DFT results

formula; space group; system; measured; theory; remark; result
AgAuS₈V₄; No. 8; under 1.5 GPa; -; r2SCAN; -; "longest distance from Ag to its first shell of neighbours 2.319 Å; change in volume -2.135 %"
CdMgO₆Zn₄; No. 143; under biaxial strain of +3% in the (0001) plane, other dimensions fixed; -; HSE06; -; "mean distance to the nearest neighbour 2.028 Å; shortest distance from O to its first shell of neighbours 1.988 Å; longest distance from O to its first shell of neighbours 2.282 Å"
As₂MgO₆; No. 162; -; -; PBEsol; -; static permittivity 10.3
Ni3Al; Cmmm; -; -; MS-B86bl; doubtful; mean Fermi velocity 2.514 10⁵ m/s
Ge₃Ru₇Si; No. 187; -; -; MACE-MPA-0 (machine-learned potential); without LO-TO splitting; top optical phonon 339 cm-1
YSc2InC; P4/mmm; -; -; SevenNet-0 (machine-learned potential); -; "shear modulus (Hill average) 37.11 GPa; Young's modulus (Hill average) 97.49 GPa; elastic constant C11 170.9 GPa; elastic constant C12 62.52 GPa; elastic constant C13 47.03 GPa; elastic constant C33 136.5 GPa"
Ba₄I₂STe; No. 65; -; -; PBEsol; -; "density of states within about 0.4 eV of the Fermi level 0.407 states/eV per atom; energy relative to the P2/m order 40.72 meV/atom"
Al₇P₆Sb; No. 8; -; -; r2SCAN; -; "shortest distance from P to its first shell of neighbours 2.355 Å; longest distance from P to its first shell of neighbours 2.396 Å"
Ba2Au3Pb4As; P-4m2; -; -; rMS-RPBEl; doubtful; density of states within about 0.2 eV of the Fermi level 0.486 states/eV per atom
CrF₆Li₂Na; No. 148; at the lattice parameters of NaLi₂MoF₆; -; WC; -; largest spin moment on one atom 2.772 μB
GeBiSe; C2/m; -; -; rev-vdW-DF2; -; energy of formation -0.05 eV/atom
Ga₂InLu₂N₅; No. 107; -; -; HSE06; -; "onset of strong absorption (10 per μm) 3.086 eV; reflectance at 589 nm 25.18 %; refractive index at 589 nm 3.012; extinction coefficient at 589 nm 0.074; refractive index at 193 nm 2.408; extinction coefficient at 193 nm 1.930"
Rb3ErV2O8; P-3m1; -; -; PBEsol; not the ground state; volume 17.1 Å³/atom
Ge₂Hf₂Pd₄Si₂Zr; No. 71; -; -; HSE06; -; volume 16.3 Å³/atom
C₈H₆I₂N₂; No. 29; -; -; rVV10; -; "hole mass (harmonic mean over directions) 1.931 m_e; shear modulus (Hill average) 4.35 GPa; Young's modulus (Hill average) 11.58 GPa; Poisson's ratio (Hill average) 0.331"
Sc2Pb; P4/nmm; on the lattice of Sc2Sb; -; HSE06; -; calculated band gap 0.00 eV
anti-Ruddlesden–Popper Bi₂Ca₄O; -; uniaxial [100] strain of +1%; unstrained Bi2Ca4O (I4/mmm): c = 16.505 Å; HSE06; -; "lattice constant c 16.51 Å; density 5.266 g/cm³; mean distance to the nearest neighbour 2.715 Å; shortest distance from Ca to its first shell of neighbours 2.368 Å; longest distance from Ca to its first shell of neighbours 2.693 Å; mean transverse strain -0.205 %"
SnTiSe4; P-42c; -; -; SevenNet-l3i5 (machine-learned potential); -; energy of formation -0.61 eV/atom
GaMnNi₂; No. 139; under 10 GPa; -; PBEsol; -; volume 11.1 Å³/atom
Bi₂O₆ScTi; No. 146; at the lattice parameters of TiBi₂FeO₆; -; MACE-MPA-0 (machine-learned potential); -; "shear modulus (Hill average) 44.64 GPa; Young's modulus (Hill average) 116.8 GPa; elastic constant C11 209.6 GPa; elastic constant C12 114.0 GPa; elastic constant C13 56.55 GPa; elastic constant C33 112.9 GPa"
ordered CaSe₀.₂₅Te₀.₇₅; No. 65; -; -; PET-MAD-S 1.6 (machine-learned potential); -; "shear modulus (Hill average) 28.05 GPa; Young's modulus (Hill average) 68.87 GPa; Poisson's ratio (Hill average) 0.228; longitudinal speed of sound in a polycrystal 4.365 km/s; transverse speed of sound in a polycrystal 2.592 km/s; elastic Debye temperature 272.2 K"
MoNb₂S₁₆V₄W; No. 38; -; -; r2SCAN+rVV10; -; "density of states within about 0.4 eV of the Fermi level 0.304 states/eV per atom; spin polarisation near the Fermi level -13.92 %; largest spin moment on one atom 1.002 μB"
IrNiSnZr; No. 160; uniaxial [11-20] strain of -2.4%; -; PBEsol+DMFT; -; calculated band gap 0.00 eV
CsCl-type cobalt monosilicide; No. 221; uniaxial [111] strain of +1%; -; OFR2; -; "density of states within about 0.2 eV of the Fermi level 0.783 states/eV per atom; mean Fermi velocity 2.321 10⁵ m/s; spin polarisation near the Fermi level -67.20 %; largest spin moment on one atom 0.704 μB; energy relative to the unstrained cell 0.665 meV/atom; uniaxial stress, positive in tension 2.297 GPa"
In₂O₃ (diindium trioxide); No. 36; (001)-plane biaxial strain: +3%; unstrained In2O3 (cubic, Ia-3): electron mass 0.3 m_e; HSEsol; -; mean electron mass 0.29 m_e
La₂NbO₈Ta; No. 5; (100)-plane biaxial strain: +1.6%; -; evGW0@r2SCAN; -; calculated band gap 6.10 eV
Br₈C₁₀N₂; No. 14; -; -; r2SCAN+D3(BJ)-ATM; -; calculated smallest direct gap 2.613 eV
laitakarite (Bi₄Se₃); -; uniaxial [0001] strain of -2.4%; -; rVV10; -; "energy relative to the unstrained cell 1.715 meV/atom; uniaxial stress, positive in tension -0.734 GPa"
BeMnS₂; No. 122; under 3 GPa; -; PBEsol; -; mean electron mass 2.47 m_e
S₄Se₆Sn₄V; No. 156; -; -; rev-vdW-DF2; -; net moment 0.07 μB/atom
cubic O₃SrV; -; -; volume 11.35 Å³/atom (diffraction); CHGNet 0.3.0 (machine-learned potential); -; volume 11.9 Å³/atom
C₄H₂N₂O₄; No. 14; -; -; rVV10; without LO-TO splitting; top optical phonon 3178 cm-1